{"formula": "half-Heusler CoTiSb", "case": "pressurized to 4 GPa", "xc": "MACE-MPA-0 (machine-learned potential)", "mean atomic volume [Å^3/atom]": 16.6}
{"formula": "TaRhCo2", "sg": "P4/mmm", "xc": "GGA-PBEsol", "mean atomic volume [Å^3/atom]": 12.5}
{"formula": "Mo3Si5C8", "sg": "P3m1", "case": "+2% biaxial strain in the (10-10) plane", "xc": "DFT-LDA", "mean atomic volume [Å^3/atom]": 11.3}
{"formula": "Ge2ZrTiO6", "sg": "R3m", "xc": "GGA-PBE", "mean atomic volume [Å^3/atom]": 13.7}
{"formula": "h-BN", "sg": "P63/mmc", "case": "-0.8% uniaxial strain along [0001]", "xc": "rev-vdW-DF2", "mean atomic volume [Å^3/atom]": 8.9, "lab value": "unstrained BN (P63/mmc): volume 9.04 Å³/atom (diffraction)"}
{"formula": "PbCl2-type CaF2", "xc": "GGA-PBEsol", "mean atomic volume [Å^3/atom]": 12.2, "lab value": "CaF2 (Fm-3m): volume 13.59 Å³/atom (298 K, diffraction)"}
{"formula": "In6N2As3Sb", "sg": "P3m1", "case": "-3% [11-20] uniaxial strain", "xc": "DFT-LDA", "mean atomic volume [Å^3/atom]": 23.6}
{"formula": "CrIrCa2O6", "sg": "P-1", "xc": "PBE+U", "mean atomic volume [Å^3/atom]": 11.6}
{"formula": "HgCdSe2", "sg": "P-4m2", "xc": "PET-OMAD-S (machine-learned potential)", "mean atomic volume [Å^3/atom]": 28.5}
{"formula": "GaCuBr4", "sg": "C2/m", "xc": "PBE+D3(BJ)", "mean atomic volume [Å^3/atom]": 24.8}
{"formula": "rock-salt SnTe", "case": "ε_biax = +1.5% in the (001) plane", "xc": "GGA-PBE", "mean atomic volume [Å^3/atom]": 33.7, "lab value": "unstrained SnTe (Fm-3m): volume 31.55 Å³/atom (diffraction)"}
{"formula": "Ti", "sg": "Fm-3m", "xc": "PET-OMat-S (machine-learned potential)", "mean atomic volume [Å^3/atom]": 17.2, "lab value": "Ti (P63/mmc): volume 17.66 Å³/atom (diffraction)"}
{"formula": "zinc-blende ZnS", "xc": "PBE+D3(BJ)", "mean atomic volume [Å^3/atom]": 19.4, "lab value": "volume 20.51 Å³/atom (diffraction)"}
{"formula": "Cu2CaSrO4", "sg": "I4/mmm", "case": "ε_biax = -0.5% in the (001) plane", "xc": "PW91", "mean atomic volume [Å^3/atom]": 12.8}
{"formula": "fcc Ir", "sg": "Fm-3m", "case": "pressurized to 15 GPa", "xc": "PET-OMAD-S (machine-learned potential)", "mean atomic volume [Å^3/atom]": 13.5, "lab value": "Ir (Fm-3m) at ambient pressure: volume 14.15 Å³/atom (diffraction)"}
{"formula": "Ge2SSe3", "sg": "C2", "xc": "SevenNet-0 (machine-learned potential)", "mean atomic volume [Å^3/atom]": 28.4}
{"formula": "PtPdSi2", "sg": "Pmc21", "case": "+1% uniaxial strain along [001]", "xc": "r2SCAN meta-GGA", "mean atomic volume [Å^3/atom]": 15.0}
{"formula": "WZrS2Te2", "sg": "Pm", "xc": "PBE+D3(BJ)", "mean atomic volume [Å^3/atom]": 23.4}
{"formula": "Al2GaIn2As5", "sg": "R3m", "case": "ε_biax = -1% in the (11-20) plane", "xc": "GGA-PBEsol", "mean atomic volume [Å^3/atom]": 24.6}
{"formula": "NbHfSrBaO6", "sg": "F-43m", "xc": "GGA-PBE", "mean atomic volume [Å^3/atom]": 14.2}
{"formula": "RuSi2", "sg": "Fm-3m", "xc": "CHGNet 0.3.0 (machine-learned potential)", "mean atomic volume [Å^3/atom]": 15.8}
{"formula": "TiSiC2", "sg": "R3m", "xc": "rev-vdW-DF2", "mean atomic volume [Å^3/atom]": 11.8}
{"formula": "La2I3Br3", "sg": "P-6", "xc": "GGA-PBEsol", "mean atomic volume [Å^3/atom]": 33.7}
{"formula": "Sn2SiGeSe8", "sg": "Imm2", "xc": "GGA-PBEsol", "mean atomic volume [Å^3/atom]": 24.8}